DFT results

At the LAK level, BaZnInGa2 (space group Imm2, no. 44) (remark: doubtful: it includes the strain energy of another functional's geometry) shows an E_form of -0.40 eV/atom.
According to MACE-MPA-0+D3(BJ) (machine-learned potential), AgInSnTe4 (space group I-4, no. 82) has a V/N of 33.4 Å³ per atom.
At the DFT-r2SCAN level, RbScTe2 (space group P63/mmc, no. 194) (-0.8% biaxial strain in the (0001) plane) shows a calculated VBM–CBM gap of 1.15 eV.
According to PET-OMat-S (machine-learned potential), AgAuAl2O4 (space group P-3m1) (2 + 2 superlattice) has a V/N of 11.4 Å³ per atom.
At the MN15-L level, Sn2PtSe6 (space group P-31m, no. 162) shows an electron band mass of 0.48 mₑ.
According to mBEEF, Mg2HgO3 (space group R-3m, no. 166) (remark: doubtful: it includes the strain energy of another functional's geometry) has an E_form of -2.11 eV/atom.
According to DFT-r2SCAN, Mg3N2 (space group P63/mmc) (+2% biaxial strain in the (0001) plane) (remark: without LO-TO splitting) has a highest Γ-point phonon frequency of 715 cm^-1.
According to rVV10, Ca2BrCl7 (space group P1, no. 1) (remark: doubtful: it includes the strain energy of another functional's geometry) has an E_form of -1.62 eV/atom.
At the DFT-r2SCAN level, PbSn4SeTe4 (space group I4mm, no. 107) (+3% biaxial strain in the (100) plane, other dimensions held) shows an average nearest-neighbor distance of 2.964 Å, a minimum distance from Te to its nearest neighbors of 2.980 Å and a maximum distance from Te to its first-shell neighbors of 3.829 Å.
According to DFT-PBEsol, InAl2P2As (space group I-4m2, no. 119) has a V/N of 22.8 Å³ per atom.
At the DFT (LDA) level, fluorite-type AuIn2 (+1% biaxial strain in the (110) plane, other dimensions held) shows an electronic density of states near the Fermi level (within about 0.2 eV) of 0.339 states/eV per atom, a mean Fermi velocity ⟨vF⟩ of 11.90 10⁵ m/s, an E_strain of 2.385 meV atom⁻¹ and an average of the two in-plane principal stresses (tension taken as positive) of 1.680 GPa.
According to PBEsol+DMFT, Hf2TiGeC4 (space group P3m1, no. 156) has a maximum PM-phase persistent d-shell moment of 0.056 μ_B and a largest instantaneous d-electron local moment of 1.462 μ_B.
According to HSE06+D3(BJ), Al4SeS5 (space group Cm, no. 8) has a V/N of 19.3 Å³ per atom.
According to BEEF-vdW, ZnBiI (space group Cmcm, no. 63) (+1.6% uniaxial strain along [001]) has a lowest Γ-point phonon frequency excluding acoustic modes (imaginary reported as negative) of 32.03 cm^-1.
According to OFR2, Sr2YScNi4Zn2 (space group C222, no. 21) has an electronic density of states near the Fermi level (within about 0.2 eV) of 0.665 states/eV per atom.
At the r2SCAN+D3(BJ) level, ZnN6 (space group P21/c, no. 14) (-1% biaxial strain in the (001) plane) shows a V/N of 13.3 Å³ per atom.
At the DFT-HSE06 level, EuGe2-type BaSi2 (at 2 GPa) shows a V/N of 24.4 Å³ per atom. Measurements on BaSi2 (P-3m1) at ambient pressure find a volume of 25.20 Å³/atom (diffraction).
According to r2SCAN+rVV10+SOC, GeSeTe (space group C2/m, no. 12) has an electronic density of states near the Fermi level (within about 0.2 eV) of 0.345 states/eV per atom.
According to DFT (LDA), HfZrMo2Ge2 (space group I4mm) has an electronic density of states near the Fermi level (within about 0.2 eV) of 0.556 states/eV per atom.
According to PET-MAD-S 1.6 (machine-learned potential), ScZrN (space group P-6m2) (-1.5% biaxial strain in the (11-20) plane) has a V/N of 15.4 Å³ per atom.
According to DFT-PBEsol, SnSi5 (space group P3m1, no. 156) (+3% biaxial strain in the (0001) plane) has a V/N of 23.2 Å³ per atom.
According to PBEsol+D3, ZnTeO4 (space group P2/c, no. 13) has a calculated VBM–CBM gap of 1.04 eV.
According to DFT-r2SCAN, NiAgSn8 (space group C222, no. 21) has an electronic density of states near the Fermi level (within about 0.2 eV) of 0.396 states/eV per atom, a GH of 23.65 GPa, an E_Hill of 62.36 GPa, a VRH Poisson's ratio of 0.319, a longitudinal wave speed cL in a polycrystal of 3.410 km s⁻¹ and a polycrystalline shear wave velocity of 1.759 km s⁻¹.
At the optPBE-vdW level, trigonal LiNbO3 (+1.2% uniaxial strain along [0001]) shows an E_strain of 0.807 meV atom⁻¹ and a tension-positive uniaxial stress of 2.242 GPa.
According to DFT-PBEsol, Cs2AcLaS3O (space group Pm, no. 6) has an electron band mass of 0.64 mₑ.
According to DFT-PBEsol, Hg7S4Se3 (space group R3m, no. 160) has a bulk modulus K of 56 GPa.
According to r2SCAN+rVV10, perovskite MgGeO3 (remark: doubtful) has a reciprocal of the direction-averaged inverse hole effective mass of 1.796 mₑ.
At the DFT-PBEsol level, Pd3FeAg2 (space group P4/mmm, no. 123) (remark: doubtful: it relaxed to a cell whose proportions differ from the given one's by over 8%) shows a bulk modulus K of 164 GPa.
According to DFT-PBEsol, YNiHgGe2 (space group I-4m2, no. 119) (+2.25% biaxial strain in the (001) plane) (remark: without LO-TO splitting) has a highest Γ-point phonon frequency of 277 cm^-1.
According to PET-OMat-S (machine-learned potential), La2InCuSi2 (space group P-6m2) has an E_form of -0.54 eV/atom.
According to DFT-r2SCAN, AcZn2VN4 (space group I-42m, no. 121) has an electron band mass of 0.94 mₑ.
According to DFT-r2SCAN, ScPt2Al3 (space group P6/mmm, no. 191) has an out-of-plane (c-axis) ρλ product of 12.97 10⁻¹⁶ Ω m².